## Al4NAs2P (R3m)
PBEsol results
shear modulus (Hill average): 31.67 GPa
Young's modulus (Hill average): 84.76 GPa
elastic constant C11: 120.8 GPa
elastic constant C12: 77.50 GPa
elastic constant C13: 51.39 GPa
elastic constant C33: 187.3 GPa

## ilmenite-type MgGeO3, -1.5% biaxial strain in the (10-10) plane
HSE06 results
lattice constant c: 13.54 Å
density: 5.081 g/cm³
mean distance to the nearest neighbour: 1.877 Å
shortest distance from Mg to its first shell of neighbours: 1.990 Å
longest distance from Mg to its first shell of neighbours: 2.181 Å
strain normal to the (10-10) plane: 0.967 %
experimental value: unstrained MgGeO3 (R-3): a = 4.938, c = 13.743 Å (diffraction); unstrained MgGeO3 (ilmenite, R-3): density = 4.97 g/cm³

## BaPdSiGe2 (Fmm2)
vdW-DF3-opt1 results
volume: 20.8 Å³ per atom

## TiRu6P4 (P-6m2)
AM05 results
formation energy: -0.69 eV per atom

## ZrFe4Si3 (P4/mmm, No. 123)
PBEsol+DMFT results
largest lasting moment of a d shell in the paramagnet: 0.126 μB
largest instantaneous moment of a d shell: 1.614 μB
mass enhancement of the quasiparticles: 1.365

## GaAl3Fe4Ge4 (I4mm, No. 107)
r2SCAN results
volume: 14.1 Å³ per atom

## FeSi2 (P4/mmm, No. 123)
HSE06 results
lowest optical phonon at the zone centre (negative if imaginary): 231.5 cm⁻¹

## Au3Ta (P63/mmc, No. 194)
PBEsol results
density of states within about 0.2 eV of the Fermi level: 0.779 states/eV per atom

## CaZn2As2 (P-3m1), -3% biaxial strain in the (0001) plane
PBEsol results
lattice constant a: 4.001 Å
lattice constant c: 7.036 Å
density: 5.459 g/cm³
mean distance to the nearest neighbour: 2.549 Å
shortest distance from Zn to its first shell of neighbours: 2.452 Å
longest distance from Zn to its first shell of neighbours: 2.594 Å
experimental value: unstrained CaZn2As2 (CaAl2Si2 type, P-3m1): density = 5.06 g/cm³ (X-ray density, X-ray diffraction); unstrained CaZn2As2 (P-3m1): a = 4.162, c = 7.01 Å (diffraction)

## RbReCl6 (R-3)
r2SCAN results
lowest optical phonon at the zone centre (negative if imaginary): 45.22 cm⁻¹

## Rb4HI3 (Pm-3m, No. 221)
PBEsol results
calculated band gap: 2.63 eV

## Fe2RuOsSr2Si4 (C222, No. 21)
MACE-MPA-0 (machine-learned potential) results
remark: not the ground state; without LO-TO splitting
highest zone-center phonon frequency: 384 cm⁻¹